DFT results

Formula, Space group, Case, measured, Functional, Result
chalcopyrite CdGeAs2, -, -, bulk modulus = 69.9 GPa (from the measured elastic constants of Hailing et al. 1982), optB88-vdW, incompressibility 51 GPa
V2NbGe2, No. 127, -, -, MACE-MPA-0 (machine-learned potential), E_form -0.31 eV atom⁻¹
Ti6C3S2, No. 12, +2% equibiaxial strain in (100), -, r²SCAN, lattice parameter a 5.428 Å; unit cell dimension b 9.685 Å; c 5.987 Å; ρ_calc 4.318 g/cm3; mean distance to the closest neighbouring atom 2.176 Å; shortest bond length from C to its first coordination sphere 2.080 Å
CrRu3, No. 221, "under uniaxial strain of +2.4% in the [001] direction, other dimensions fixed", -, GGA-PBEsol, average DOS within approximately ±0.2 eV of the Fermi level 1.097 states/eV per atom; avg. Fermi velocity v_F 4.261 10⁵ m/s; strain energy per atom 10.61 meV atom⁻¹; uniaxial stress σ (positive in tension) 10.52 GPa